First-principles data

| Compound | Space group | Theory | Remark | Result | expt. |
|---|---|---|---|---|---|
| rhombohedral antimony triiodide | - | hybrid DFT (HSE06) | - | theoretical direct band gap 2.61 eV | band gap 2.3 eV |
| AgCdAlTe3 | C222_1 | hybrid DFT (HSE06) | - | theoretical direct band gap 1.87 eV | - |
| pyrochlore yttrium dititanate | - | hybrid DFT (HSE06) | - | theoretical direct band gap 4.56 eV; mass per unit volume 5.02 g/cm3; ΔE vs. competing phases -5 meV/atom | density 5.03 g/cm³ (pyrochlore, directly measured density) |
| Na2BSO4F3 | P-1 | hybrid DFT (HSE06) | - | theoretical direct band gap 8.08 eV | - |
| Zn5O2(AsO4)2 | P-1 | r2SCAN+U+rVV10 | - | theoretical direct band gap 2.26 eV | - |
| SrPb2SnTe4 | R-3m | hybrid DFT (HSE06) | - | theoretical direct band gap 1.21 eV | - |
| Zn2Sb2O7 | C2/c | hybrid DFT (HSE06) | - | theoretical direct band gap 3.58 eV; mass per unit volume 5.07 g/cm3; ΔE vs. competing phases 139 meV/atom | - |
| chalcopyrite ZnSnP2 | I-42d | DFT (r2SCAN) | - | theoretical direct band gap 1.25 eV | band gap 1.45 eV (chalcopyrite) |
| VMoF6 | C2/m | hybrid DFT (HSE06) | - | theoretical direct band gap 2.41 eV | - |
| BeCdSi2P4 | I-4 | hybrid DFT (HSE06) | - | theoretical direct band gap 2.07 eV | - |
| boron trichloride (BCl3) | P6_3/m | HSE06+D3 | - | theoretical direct band gap 6.38 eV; mass per unit volume 1.85 g/cm3 | BCl3 (hexagonal, P63): density 1.8 g/cm³ (calculated from unit cell) |
| CuInTeS | Cc | hybrid DFT (HSE06) | - | theoretical direct band gap 1.11 eV; mass per unit volume 5.46 g/cm3; ΔE vs. competing phases 27 meV/atom | - |
| ilmenite potassium metaantimonate | - | hybrid DFT (HSE06) | - | theoretical direct band gap 4.84 eV | - |
| potassium hypochromate (K3CrO4) | Fmm2 | hybrid DFT (HSE06) | - | theoretical direct band gap 2.68 eV; mass per unit volume 2.72 g/cm3; ΔE vs. competing phases 41 meV/atom | - |
| Mg5Te4S | Immm | r2SCANh | - | theoretical direct band gap 1.29 eV; mass per unit volume 4.51 g/cm3; ΔE vs. competing phases 108 meV/atom | - |
| BaAg2GeS4 | I-42m | HSE06+D3 | - | theoretical direct band gap 2.02 eV; bandgap calculated with spin–orbit coupling (SOC) 1.67 eV; mass per unit volume 5.10 g/cm3; ΔE vs. competing phases -49 meV/atom | band gap 2.02 eV (powder, UV-Vis-NIR diffuse reflectance), density 4.898 g/cm³ (tetragonal, calculated from X-ray cell) |
| Bi4O7 | P-1 | hybrid DFT (HSE06) | - | theoretical direct band gap 2.29 eV | band gap 1.82 eV (powder, UV-vis diffuse reflectance) |
| alpha-tin monosulfide | - | hybrid DFT (HSE06) | - | theoretical direct band gap 1.48 eV; bandgap calculated with spin–orbit coupling (SOC) 1.16 eV | smallest direct gap 1.28 eV (orthorhombic puckered-layer (Pmcn), 300 K, polarized reflection/transmission), band gap 1.08 eV (300 K, optical absorption) |
| Ba3As2O6 | P-1 | hybrid DFT (HSE06) | - | theoretical direct band gap 4.62 eV | - |
| AgPbF6 | P-1 | hybrid DFT (HSE06) | - | theoretical direct band gap 2.63 eV | - |
| Co2Mn3O8 | Pmn2_1 | hybrid DFT (HSE06) | - | theoretical direct band gap 2.61 eV; mass per unit volume 5.22 g/cm3; ΔE vs. competing phases -19 meV/atom | density 5.13 g/cm³ (orthorhombic) |
| Sm4Si2O7S3 | I4_1/amd | hybrid DFT (HSE06) | 4f levels left out | theoretical direct band gap 3.61 eV | - |
| Cs2Mn3S4 | Ibam | hybrid DFT (HSE06) | - | theoretical direct band gap 3.59 eV | - |
| Mg2AsN3 | Cmc2_1 | hybrid DFT (HSE06) | - | theoretical direct band gap 4.22 eV; bandgap calculated with spin–orbit coupling (SOC) 4.10 eV | - |
| NaGaP | C2/m | hybrid DFT (HSE06) | - | theoretical direct band gap 1.39 eV | - |
| KMnI3 | Pnma | hybrid DFT (HSE06) | - | theoretical direct band gap 3.88 eV; bandgap calculated with spin–orbit coupling (SOC) 3.64 eV; mass per unit volume 4.24 g/cm3; ΔE vs. competing phases 18 meV/atom | - |
| α-tungsten(VI) oxide | P4/nmm | hybrid DFT (HSE06) | - | theoretical direct band gap 1.76 eV; mass per unit volume 6.94 g/cm3; ΔE vs. competing phases 8 meV/atom | WO3 (P21/c): smallest direct gap 3.5 eV (direct optical gap, photoelectrochemical), density 7.16 g/cm³ (specific gravity) |
| yttrium(III) sulfide (Y2S3) | R-3c | hybrid DFT (HSE06) | - | theoretical direct band gap 3.70 eV | Y2S3 (monoclinic, P21/m): band gap 2.58 eV |
| thortveitite-type indium disilicate | - | hybrid DFT (HSE06) | - | theoretical direct band gap 4.85 eV | - |
| CaSbO2I | P2_1/m | hybrid DFT (HSE06) | - | theoretical direct band gap 4.26 eV | - |
| YIn3S6 | R3 | hybrid DFT (HSE06) | - | theoretical direct band gap 2.20 eV | - |
| LiFeGeO4 | R3 | r2SCAN+U | - | theoretical direct band gap 3.40 eV | - |